compound & space group & case & lab value & method & remark & result \\
\hline
PScSeZr & R3m & - & - & LDA & - & DOS near EF (about ±0.2 eV) 0.290 states/eV per atom; average band velocity magnitude at EF 3.341 10⁵ m/s \\
HgPb3STe3 & Amm2 & - & - & r2SCAN & - & hole effective mass (harmonic mean over directions) 0.204 m₀ \\
AuGaZr & F-43m & - & - & PBEsol on HSE06 bands + spin-orbit coupling & - & directionally averaged electron mobility at 300 K 408.6 cm²/(V s); μe along the stress axis at 300 K 408.6 cm²/(V s); mean electron mobility transverse to the applied stress at 300 K 408.6 cm²/(V s) \\
ZrWN & Imma & - & - & PET-MAD-S 1.6 (machine-learned potential) & - & polycrystalline shear modulus in the Voigt-Reuss-Hill approximation 86.84 GPa; isotropic Young's modulus in the Voigt–Reuss–Hill (VRH) scheme 230.2 GPa; ν (Hill average) 0.325; polycrystalline longitudinal sound velocity 5.325 km s⁻¹; polycrystalline transverse sound velocity 2.709 km s⁻¹; Debye temperature from elastic constants 379.4 K \\
AgCdSr2 & Amm2 & in the Sr2AgZn lattice & - & r2SCAN & without LO-TO splitting & ω_max(Γ) 134 cm-1 \\
As4BeGe2Mg & I-4 & - & - & PBEsol & without LO-TO splitting & ω_max(Γ) 483 cm-1 \\
niobium iron antimonide half-Heusler & - & (001) plane strained biaxially by -2% & - & M11 & - & theoretical minimum direct band gap 6.983 eV \\
Ta2TiW3 & P-3m1 & - & - & PBEsol & - & lowest ω_opt(Γ) (< 0 if imaginary) 128.0 cm-1; ρph(300 K) in the ab plane 14.78 micro-ohm cm; c-axis ρe-ph at 300 K 18.64 micro-ohm cm; λep 0.568; electron MFP at 300 K 5.028 nm \\
CoSn2 & I4/mcm & -1.5% uniaxial strain along [110] & unstrained CoSn2 (I4/mcm): volume = 18.42 Å³/atom (diffraction) & PBEsol & - & cell volume per atom 17.6 Å³ per atom \\
GaN3Sc2 & C2/m & - & - & PBEsol & - & enthalpy of formation -1.39 eV atom⁻¹ \\
MgPd2Sb & Immm & - & - & HSE06 & - & theoretical energy band gap 0.00 eV \\
AgCl6Ta & R-3 & - & - & HSE06 & without LO-TO splitting & ω_max(Γ) 381 cm-1 \\
PbSi2Ge & Cm & - & - & r2SCAN & - & enthalpy of formation 0.26 eV atom⁻¹ \\
trigonal BaSi2 & P-3m1 & +1.5% biaxial strain in the (10-10) plane & - & LDA & - & DOS near EF (about ±0.2 eV) 0.362 states/eV per atom; average band velocity magnitude at EF 5.936 10⁵ m/s; total energy per atom referenced to zero strain 3.768 meV atom⁻¹; average in-plane stress (σxx + σyy)/2 (tensile > 0) 1.475 GPa \\
AuCsF5 & C2/m & - & - & HISS & - & theoretical energy band gap 0.00 eV \\
VSiC2 & Pmn21 & - & - & PBEsol & - & Debye temperature from elastic constants 658.4 K \\